DFT results

Formula, Symmetry, Case, Method, Remark, Result, expt.
rutile vanadium(IV) oxide, -, -, HSE03, -, magnetization M 0.33 μ_B/atom, -
tetragonal ordered Ge0.5Si0.5O2, "P-421m, tetragonal", "Al on the Si site (Al_{Si}), site fraction 1/4", GGA-PBE, -, substitution energy 0.65 eV, -
trigonal TiSnS4 (titanium tin sulfide), "P-3m1, trigonal", "Cl on the S site (Cl_{S}) (next to 3 Ti), site fraction 1/16", DFT-LDA, doubtful, net spin magnetisation per cell 0.000 Bohr magnetons; maximum local spin moment 0.000 Bohr magnetons, -
tetragonal NaCuSe (sodium copper selenide), "P4/nmm, tetragonal", "(100) surface plane, film thickness 8.1 Å", r²SCAN, -, calculated band-gap energy 0.69 eV, -
triclinic ordered In0.4Al0.6Sb0.2As0.8, "P1, triclinic", "neutral Al vacancy (V_{Al}) (site 1 of 3), 30-atom simulation cell", GGA-PBE, -, average outward displacement of the defect's nearest neighbors -0.493 angstrom; greatest distance moved by any host atom 2.186 angstrom, -
cubic cadmium(II) selenide (CdSe), "Fm-3m, cubic", "(001) surface plane, film thickness 11.5 Å", GGA-PBE, -, ⟨dNN⟩ 2.784 angstrom; film thickness (nucleus to nucleus) 8.841 angstrom; shortest interatomic contact 2.756 angstrom, -
clinopyroxene magnesium metagermanate, -, "(001) surface plane, film thickness 5.1 Å", GGA-PBE, "doubtful: the cells may differ in a second way, such as a distortion that only some of them made, so their differences needn't come from the stated change", calculated band-gap energy 2.65 eV, "bulk MgGeO3 (Pbca): optical gap = 5.68 eV (polycrystal, 295 K, diffuse reflectance)"
monoclinic TaNO, "C2/m, monoclinic", "(001) surface plane, film thickness 6.4 Å", GGA-PBE, -, calculated band-gap energy 1.96 eV, "bulk TaNO (C2/m): band gap = 2.03 eV (powder, optical)"
GeSi3C3Sn, Cm, "neutral Ge vacancy, 32-atom cell", r²SCAN, -, density of states within about 0.4 eV of the Fermi energy 0.098 states/eV per atom, -
YTaO4, P21, "(100) surface, 5.1 Å film", HSE06@PBE, -, calculated lowest direct bandgap 4.838 eV, "bulk YTaO4 (C2/c): optical gap = 5.0 eV (single crystal, absorption edge from Tauc plots of polarized transmittance)"
trigonal Ta3Nb2VC3 (tantalum niobium vanadium carbide), "P3m1, trigonal", "Sc on the Nb site (Sc_{Nb}) (site 1 of 2), site fraction 1/8", GGA-PBEsol, -, substitution energy 0.58 eV, -
trigonal HfSiC2, "P3m1, trigonal", "Al on the Si site (Al_{Si}) (site 1 of 2), site fraction 1/8", RPBE, doubtful: it includes the strain energy of another functional's geometry, substitution energy 0.90 eV, -
RhSi, P21/c, "(010) surface, 6.9 Å film", DFT-LDA, doubtful: it includes the strain energy of another functional's geometry, γ_surf 2.08 J m⁻², -
CaFeP2O7, P-1, "neutral O vacancy (site 7 of 7), 44-atom cell", HSE, doubtful, calculated maximum bandgap in the neighbourhood of the Fermi energy 3.359 eV, -
BiSbSeTe2, P1, -, PBE+D3(BJ), -, cell parameter a 4.246 angstrom; b-axis length 7.354 angstrom; c-axis length 10.25 angstrom, -
tetragonal Pt5Au3 intermetallic, "I4/mmm, tetragonal", -, GGA-PBE, -, K0 205 GPa, -
orthorhombic stannous sulfide, "Pnma, orthorhombic", -, rev-vdW-DF2, -, formation energy per atom -0.60 eV atom⁻¹, formation enthalpy = -100 kJ/mol (298 K)
rhombohedral ordered W0.5Mo0.5B2, "R3m, rhombohedral", -, DFT-LDA, -, cell parameter a 2.987 angstrom; c-axis length 20.79 angstrom, -
SnGe4SeTe4, Cm, "P substituting for Te (site 4 of 4), 1 in 12", DFT-LDA, doubtful: it includes the strain energy of another functional's geometry, substitution energy 0.41 eV, -
trigonal CaZn2Sb2 (calcium zinc antimonide), "P-3m1, trigonal", -, DFT-LDA, -, volume 24.0 A^3/atom, volume = 25.50 Å³/atom (diffraction)
trigonal ordered Cd0.5Hg0.5S0.5Se0.5, "P3m1, trigonal", "(11-20) surface plane, film thickness 4.2 Å", GGA-PBE, doubtful: it includes the strain energy of another functional's geometry, γ_surf 0.14 J m⁻², -
tetragonal PtCoNi6 intermetallic, "P4/mmm, tetragonal", -, EAM (force field), -, volume 11.2 A^3/atom, -
tetragonal Cs3NbO8 (cesium niobium oxide), "I-42m, tetragonal", "neutral Cs vacancy (V_{Cs}) (12-fold site), relative to the pure elements, supercell of 48 atoms", DFT-LDA, doubtful: it includes the strain energy of another functional's geometry, formation energy E_f 4.30 eV, -
Al3As2Sb, P3m1, "Si substituting for Sb, 1 in 4", GGA-PBEsol, -, cell parameter a 4.077 angstrom; c-axis length 10.16 angstrom; average distance from the impurity site to the 4 nearest atoms 2.428 angstrom; atomic volume change ΔΩ/Ω0 -2.401 %, -
rhombohedral chromic fluoride (CrF3), "R-3c, rhombohedral", -, GGA-PBEsol, -, volume 11.6 A^3/atom, -
orthorhombic PtInSn intermetallic, "Pmmn, orthorhombic", -, MACE-MPA-0 (machine-learned potential), without LO-TO splitting, highest phonon wavenumber at q = 0 (without LO–TO splitting) 154 cm^-1, -
trigonal K2PdC2 (potassium palladium carbide), "P-3m1, trigonal", "neutral Pd vacancy (V_{Pd}), relative to the pure elements, supercell of 30 atoms", MS2, doubtful: it includes the strain energy of another functional's geometry, formation energy E_f 0.93 eV, -
tetragonal ordered InTe0.5Se0.5, "P4/mmm, tetragonal", "(110) surface plane, film thickness 15.3 Å", r²SCAN, -, work function 4.32 eV, -
Hg-1223 (HgBa2Ca2Cu3O8), -, "neutral Cu-on-Ca antisite (Cu_{Ca}), 32-atom simulation cell", GGA-PBE, -, average outward displacement of the defect's nearest neighbors 0.030 angstrom; greatest distance moved by any host atom 0.228 angstrom, -
PtS2, P-3m1, "sheet, 2 layers", DFT-LDA, -, electron affinity χ 5.01 eV, -
Nb2AsP, Imm2, "(010) surface, 5.1 Å film", r²SCAN, -, density of states within about 0.2 eV of the Fermi energy 0.781 states/eV per atom, -
In2AlAsSb2, Imm2, "Se substituting for Sb (next to 4 In), under -4.5% of biaxial strain in the (001) plane ({001} on the underlying tetragonal axes), 25% Se", GGA-PBE, -, cell parameter a 4.270 angstrom; b-axis length 4.308 angstrom; c-axis length 19.94 angstrom; average distance from the impurity site to the 4 nearest atoms 2.766 angstrom; atomic volume change ΔΩ/Ω0 0.585 %, -